DFT results

| compound | space group | case | theory | remark | top optical phonon [cm-1] | observed |
|---|---|---|---|---|---|---|
| PbGe₂SSe₂ | P3m1 | - | PBEsol | without LO-TO splitting | 235 | - |
| TiPtSi | P6̄2m | - | PBEsol | without LO-TO splitting | 411 | - |
| TaV₂Ni₆Mg₃ | Cmmm | - | PBEsol | without LO-TO splitting | 362 | - |
| Ga₂Al₄P₅As | P3m1 | - | PBEsol | without LO-TO splitting | 466 | - |
| Li₂Ta₂Se₃S | P3m1 | - | r2SCAN | without LO-TO splitting | 425 | - |
| BiTiO₃ | R3̄c | - | PET-OMat-S (machine-learned potential) | without LO-TO splitting | 573 | - |
| calcium thiogallate (CaGa₂S₄) | I4/m | - | PET-MAD-S 1.6 (machine-learned potential) | without LO-TO splitting | 396 | - |
| rock-salt BaS | Fm-3m | +0.8% biaxial strain in the (111) plane | PBEsol | without LO-TO splitting | 144 | unstrained BaS (Fm-3m): highest zone-centre phonon 150 cm⁻¹ (infrared reflection TO mode) |
| Pb₂ZrSnO₆ | P4mm | - | PBEsol | without LO-TO splitting | 720 | - |
| Ag2Pb3 | P63/mmc | - | PBEsol | without LO-TO splitting | 132 | - |
| HfZrZnCuSn4 | Pmm2 | - | MACE-MPA-0 (machine-learned potential) | without LO-TO splitting | 183 | - |
| Tl₂PdF₃Cl | Amm2 | - | SevenNet-0 (machine-learned potential) | without LO-TO splitting | 471 | - |
| CsCdBiBr6 | P312 | - | WC | doubtful: it relaxed to a cell whose proportions differ from the given one's by over 8%; without LO-TO splitting | 173 | - |
| Al2B3N3P2 | I-4m2 | - | PET-OMat-S (machine-learned potential) | without LO-TO splitting | 948 | - |
| La2AgSi | Fm-3m | - | optB86b-vdW | without LO-TO splitting | 188 | - |
| Co₅Au | Cmmm | - | EAM (force field) | without LO-TO splitting | 273 | - |